Calculated properties

Na<sub>6</sub>VI<sub>8</sub> (space group Fm-3m, #225) was studied in r²SCAN+rVV10, where its volume equals 33.8 Å³ per atom.
Mg<sub>2</sub>GeSiO<sub>6</sub> (space group R3, #146) was studied in r2SCAN, where its volume equals 9.2 Å³ per atom.
CuCrF<sub>8</sub> (space group P-1, #2) was studied in r²SCAN+U, where its volume equals 13.2 Å³ per atom.
Within r2SCAN, elpasolite-type (NH<sub>4</sub>)<sub>2</sub>NaVF<sub>6</sub> is found to have a volume of 8.1 Å³ per atom.
Within r2SCAN, CsPbO(CO<sub>3</sub>) (space group P-6, #174) is found to have a volume of 17.3 Å³ per atom.
Within r²SCAN+rVV10, RbMn2SbS (space group I4mm) is found to have a volume of 25.6 Å³ per atom.
MoKrCl3 (space group P63/mmc) was studied in r2SCAN, where its volume equals 32.2 Å³ per atom.
Within r2SCAN, beta-platinum dioxide is found to have a volume of 10.7 Å³ per atom.
CaNi<sub>2</sub>GeAs (space group P4/nmm, #129) was studied in r²SCAN+rVV10, where its volume equals 16.1 Å³ per atom.
YCuTe<sub>2</sub> (space group P3m1, #156) was studied in PBE, where its volume equals 28.5 Å³ per atom.
In experiments on MnSnO3 (R-3), the volume is 12.02 Å³/atom (diffraction). Within r²SCAN+rVV10, ilmenite-type manganese metastannate (space group R-3, #148) is found to have a volume of 11.9 Å³ per atom.
BaY<sub>2</sub>H<sub>7</sub> (space group I4/mmm, #139) was studied in r2SCAN, where its volume equals 12.6 Å³ per atom.
In the lab, Cs3Sc2Cl9 (R-3c) shows a volume of 30.13 Å³/atom (diffraction). Cs<sub>3</sub>Sc<sub>2</sub>Cl<sub>9</sub> (space group P-3m1, #164) was studied in r²SCAN+rVV10, where its volume equals 29.0 Å³ per atom.
Within r²SCAN+rVV10, Cs<sub>2</sub>RbInBr<sub>6</sub> (space group Fm-3m, #225) is found to have a volume of 39.5 Å³ per atom.
Within r²SCANh, Ba<sub>2</sub>LaBiO<sub>6</sub> (space group R-3, #148) is found to have a volume of 16.9 Å³ per atom.
Li<sub>3</sub>Mg<sub>3</sub>Ge<sub>2</sub>Si (space group P-62m, #189) was studied in PBE, where its volume equals 17.5 Å³ per atom.
Measurements on LiBeBO3 (P-1) find a volume of 8.54 Å³/atom (293 K, diffraction). Within r²SCANh, LiBeBO3 (space group P1) is found to have a volume of 7.8 Å³ per atom.
LiCa<sub>2</sub>FeN<sub>2</sub> (space group P4<sub>2</sub>/mcm, #132) was studied in HSE06, where its volume equals 15.7 Å³ per atom.
La<sub>2</sub>GaGe<sub>2</sub> (space group Amm2, #38) was studied in LDA, where its volume equals 23.3 Å³ per atom.
Within r²SCAN+rVV10, SrCa<sub>2</sub>Cl<sub>6</sub> (space group Immm, #71) is found to have a volume of 25.8 Å³ per atom.
Li3MoBr6 (space group R3m) was studied in r²SCAN+D4, where its volume equals 25.6 Å³ per atom.
Within r2SCAN, Ni<sub>6</sub>B (space group Ccce, #68) is found to have a volume of 9.8 Å³ per atom.
IrPt2Zn5 (space group Pnma) was studied in r²SCAN+rVV10, where its volume equals 13.8 Å³ per atom.
When LaScO3 (Pnma) is measured, the volume is 13.31 Å³/atom (diffraction). Within r2SCAN, cubic lanthanum scandate is found to have a volume of 13.3 Å³ per atom.
NaFeRhO4 (space group Pc) was studied in r²SCAN+U, where its volume equals 12.6 Å³ per atom.
Fe(O<sub>2</sub>)F<sub>6</sub> (space group P-1, #2) was studied in r²SCAN+rVV10, where its volume equals 11.8 Å³ per atom.
Measurements on CaSi2 (P-3m1) find a volume of 22.25 Å³/atom (diffraction). CaSi2 (space group I41/amd) was studied in r2SCAN, where its volume equals 20.3 Å³ per atom.
Ag<sub>3</sub>Pd<sub>3</sub>O<sub>8</sub> (space group R-3m, #166) was studied in r2SCAN, where its volume equals 12.3 Å³ per atom.
Within r2SCAN, CaCu(CO3)2 (space group P21/c) is found to have a volume of 10.8 Å³ per atom.
Na<sub>2</sub>Tl<sub>3</sub>Te<sub>3</sub> (space group I-42m, #121) was studied in r2SCAN, where its volume equals 31.7 Å³ per atom.
ScNbC<sub>2</sub> (space group P6<sub>3</sub>/mmc, #194) was studied in r2SCAN, where its volume equals 11.8 Å³ per atom.
In the lab, CoCr2O4 (Fd-3m) shows a volume of 10.34 Å³/atom (diffraction). Within r²SCAN+rVV10, spinel cobalt chromite is found to have a volume of 10.2 Å³ per atom.